1. trigonal ReMo<sub>3</sub>S<sub>7</sub>Se (P3m1): DFT-LDA electronic density of states near the Fermi level (within about 0.4 eV) 0.273 states/eV per atom, spin polarisation in the vicinity of the Fermi level 5.21 %, largest on-site spin moment 0.151 μ_B
2. tetragonal InScY<sub>2</sub>N<sub>4</sub> (I-4m2), +1.5% biaxial strain in the (001) plane: MACE-MPA-0 (machine-learned potential) ΔE vs. the undeformed cell 5.823 meV per atom, ⟨σ<sub>∥</sub>⟩ (tension positive) 4.396 GPa
3. ScAlO3 perovskite (Pnma): rigid-ion Morse (force field) average volume per atom 9 Å3/atom [measured: volume = 9.30 Å³/atom (diffraction)]
4. orthorhombic CoRhLu (Imma), +1.5% biaxial strain in the (001) plane: PET-OMat-S (machine-learned potential) ΔE vs. the undeformed cell 3.677 meV per atom, ⟨σ<sub>∥</sub>⟩ (tension positive) 2.397 GPa
5. rhombohedral NbBPb<sub>2</sub> (R3m): PET-OMat-S (machine-learned potential) (remark: doubtful: it relaxed to a cell whose proportions differ from the given one's by over 8%) wavenumber of the lowest-lying optical phonon at the Brillouin zone centre (negative if imaginary) 31.89 cm-1
6. monoclinic HgCd<sub>4</sub>Mg<sub>3</sub>Se<sub>8</sub> (Pm): SevenNet-0 (machine-learned potential) formation energy from the elements -0.8 eV/atom
7. tetragonal ZrHf<sub>2</sub>CN<sub>2</sub> (I4mm): MACE-MPA-0 (machine-learned potential) elastic modulus C<sub>44</sub> 151.0 GPa, VRH Poisson's ratio 0.246, polycrystalline longitudinal elastic wave velocity v<sub>l</sub> 6.679 km s⁻¹, isotropic aggregate V<sub>S</sub> 3.876 km s⁻¹, Debye characteristic temperature from elastic data 558.7 K
8. orthorhombic Al<sub>2</sub>GaAsSb<sub>2</sub> (Imm2): HSE06@PBE calculated minimum direct energy gap 1.243 eV
9. Ga4PAs3 (I-42m): DFT (PBE) calculated minimum direct energy gap 0.486 eV [measured: Ga4PAs3 (alloy, F-43m): band gap = 1.72 eV (film, photoluminescence)]
10. FeOCl-type ZrNBr: vdW-DF2 calculated minimum direct energy gap 1.770 eV
11. ordered GaTe<sub>0.5</sub>Se<sub>0.5</sub>, ultrathin sheet, +1% uniaxial strain in its plane, at right angles to a shortest lattice vector: SevenNet-l3i5+D3(BJ) (machine-learned potential) ΔE vs. the undeformed cell 0.382 meV per atom, uniaxial stress as force per unit width (positive for tension) 0.370 N/m
12. wurtzite ZnO (P63mc), +1.5% shear strain between [11-20] and [0001]: DFT-LDA calculated band gap E<sub>g</sub> 0.8 eV [measured: unstrained ZnO (hexagonal, P63mc): band gap = 3.3 eV]